Computed values

| compound | symmetry | system | method | remark | result | experiment |
|---|---|---|---|---|---|---|
| Ba₄Hf₃ZrS₁₂ | P1̄, No. 2 | -1% uniaxial strain along [001] | WC | - | theoretical band gap 1.08 eV | - |
| K₃TaNb₂O₉ | Cm, No. 8 | +2% biaxial strain in the (001) plane | DFT (PBEsol) | - | energy relative to the unstrained cell 5.110 meV/atom; mean in-plane stress, positive in tension 3.436 GPa | - |
| rock-salt TiC | Fm3̄m, No. 225 | at 6 GPa | PET-OMat-S (machine-learned potential) | - | volume 10.0 Å³/atom | TiC (Fm-3m) at ambient pressure: volume = 10.13 Å³/atom (diffraction) |
| Zr₃TiO₆Se₂ | Pm, No. 6 | at 6 GPa | DFT (PBE) | doubtful | mean electron mass 2.55 m_e | - |
| FeNi₂Ge | P4/mmm, No. 123 | +2% biaxial strain in the (001) plane, other dimensions held | LDA (VWN) | not the ground state | net moment 0.58 μB/atom | - |
| LaY | R3̄m, No. 166 | - | PET-OMat-S (machine-learned potential) | without LO-TO splitting | top optical phonon 99 cm-1 | - |
| RbCr₂O₆ | Fd3̄m, No. 227 | - | DFT (PBE) | - | density of states within about 0.4 eV of the Fermi level 0.427 states/eV per atom; spin polarisation near the Fermi level 68.52 %; largest spin moment on one atom 0.519 μB | - |
| MoTiSe₃Te | P2₁/m, No. 11 | +1% uniaxial strain along [100], other dimensions held | r2SCAN+rVV10 | - | density of states within about 0.4 eV of the Fermi level 0.297 states/eV per atom | - |
| VMoAs₂ | P3m1, No. 156 | - | r2SCAN meta-GGA | - | theoretical band gap 0.00 eV | - |
| Li₃SrGaTe₄ | P4̄3m, No. 215 | - | PET-OMAD-S (machine-learned potential) | - | lowest optical phonon at the zone centre (negative if imaginary) 50.24 cm⁻¹ | - |
| Sr₂SnZrO₆ | Amm2, No. 38 | at 8 GPa | DFT (PBE) | - | lattice constant a 8.113 Å; lattice constant b 5.781 Å; lattice constant c 5.781 Å; density 5.893 g/cm³; mean distance to the nearest neighbour 2.194 Å; shortest distance from Sr to its first shell of neighbours 2.855 Å | - |
| antiperovskite Ca₃SnO | Pm3̄m, No. 221 | +6.75% shear strain between [001] and [110] | HSE06 hybrid DFT | - | theoretical smallest direct gap 0.196 eV | - |
| CuI | P4/nmm, No. 129 | +1% uniaxial strain along [110] | DFT-LDA | - | theoretical smallest direct gap 1.734 eV | unstrained CuI (F-43m): band gap = 3.1 eV (approximate value) |
| Fe₃Co₂Pt₇ | P4̄m2, No. 115 | - | MACE-MPA-0 (machine-learned potential) | - | energy of formation -0.19 eV/atom | - |
| ordered Mg₀.₅Zn₀.₅O | P3m1, No. 156 | - | HSE06@PBE | - | theoretical band gap 3.30 eV | Mg0.5Zn0.5O (alloy): band gap = 4.5 eV (film) |
| Sn₄O₇Te | Pmm2, No. 25 | - | r2SCAN meta-GGA | - | density of states within about 0.4 eV of the Fermi level 0.127 states/eV per atom | - |
| Hg2Sb2Te5 | P-3m1 | -1% biaxial strain in the (0001) plane | PBE+D3(BJ) | - | strain normal to the (0001) plane 1.347 % | - |
| Ga₄Al₂N₃P₃ | Cm, No. 8 | -3% biaxial strain in the (100) plane | DFT (PBEsol) | - | density of states within about 0.4 eV of the Fermi level 0.035 states/eV per atom; energy relative to the unstrained cell 17.70 meV/atom; mean in-plane stress, positive in tension -6.262 GPa | - |
| K₂HgTiTe₄ | I4̄2m, No. 121 | -3% biaxial strain in the (001) plane | DFT (PBE) | without LO-TO splitting | top optical phonon 251 cm-1 | - |
| PtNiAl₂ | P4/mmm, No. 123 | +2.25% shear strain between [010] and [001] | DFT (PBEsol) | without LO-TO splitting | top optical phonon 386 cm-1 | - |
| PbZnSeTe | R3m, No. 160 | - | DFT (PBEsol) | - | density of states within about 0.2 eV of the Fermi level 0.106 states/eV per atom | - |
| ZrP | Fm-3m | at 5 GPa | PET-OMAD-S (machine-learned potential) | - | volume 17.3 Å³/atom | ZrP (Fm-3m) at ambient pressure: volume = 18.30 Å³/atom (diffraction) |
| PdNiGeSi | Pmm2 | - | DFT (PBE) | - | density of states within about 0.2 eV of the Fermi level 0.314 states/eV per atom; mean Fermi velocity 6.106 10⁵ m/s | - |
| GeS | - | sheet, +2% biaxial strain in its plane | HSE06@PBE | - | ionization energy 5.63 eV | - |